Calculated properties

| Compound | Symmetry | System | expt. | Method | Remark | Result |
|---|---|---|---|---|---|---|
| W2MoCrN4 | P3m1 | -1% biaxial strain in the (10-10) plane | - | SevenNet-0 (machine-learned potential) | - | mean atomic volume 10 A^3/atom |
| ordered Ge0.25Si0.75 | P3m1 | - | - | HSE | - | calculated smallest valence-to-conduction band gap at the same k-point 1.275 eV |
| VSn2S6 | P-3m1 | under 3 GPa pressure | - | HSE | - | magnetic moment per atom 0.1 Bohr magnetons per atom |
| half-Heusler LuNiBi | F-43m | (001) plane strained biaxially by -1.5% | - | MACE-MPA-0+D3(BJ) (machine-learned potential) | - | lowest zone-center optical phonon frequency (negative if imaginary) 130.8 cm-1 |
| ordered Li0.5Na0.5TaO3 | P4/mmm | - | - | GGA-PBE | - | polycrystalline shear modulus in the Voigt-Reuss-Hill approximation 106.5 GPa; modulus of elasticity (Hill average) 270.5 GPa; stiffness matrix element C11 445.2 GPa; stiffness matrix element C12 72.34 GPa; stiffness matrix element C13 71.39 GPa |
| Ba2MgIrO6 | Fm-3m | - | - | GGA-PBE | - | magnetic moment per atom 0.3 Bohr magnetons per atom |
| ZnSnBr6 | R-3 | - | - | PET-OMat-S (machine-learned potential) | without LO-TO splitting | highest Γ-point phonon frequency 179 cm-1 |
| SrMn2SbBi | P3m1 | - | - | MACE-MPA-0 (machine-learned potential) | - | bulk modulus B 37 GPa |
| SnTi2O6 | C2 | - | - | GGA-PBEsol | - | average Ti-site bond length (4 nearest neighbors) 1.807 Å |
| ordered Mg0.5Zn0.5O | P-3m1 | +1.2% uniaxial strain parallel to [11-20] | - | GGA-PBEsol | without LO-TO splitting | highest Γ-point phonon frequency 637 cm-1 |
| ordered In0.8Ga0.2P0.4As0.6 | R3m | (11-20) plane strained biaxially by +1% | - | GGA-PBEsol | - | mean atomic volume 26 A^3/atom |
| MgNb2O6 | P-42_1m | +1.5% uniaxial strain parallel to [110] | unstrained MgNb2O6 (Pbcn): volume = 11.31 Å³/atom (diffraction) | GGA-PBE | - | mean atomic volume 12 A^3/atom |
| WCu2Al | Fm-3m | - | - | MACE-MPA-0 (machine-learned potential) | - | mean atomic volume 13 A^3/atom |
| Ag2TaNbO6 | R3 | +2.4% biaxial strain in the (0001) plane | - | GGA-PBEsol | - | strain component in the direction normal to (0001) -2.572 % |
| TiFeCl6 | R3 | - | - | rVV10 | - | lattice parameter a 6.107 Å; c-axis lattice parameter 17.15 Å; ρ 2.846 g/cm^3; average nearest-neighbor distance 2.391 Å |
| LuTiSi2O7 | C2/c | - | - | r²SCAN | doubtful | direction-averaged hole mass m_h (harmonic mean) 6.926 mₑ |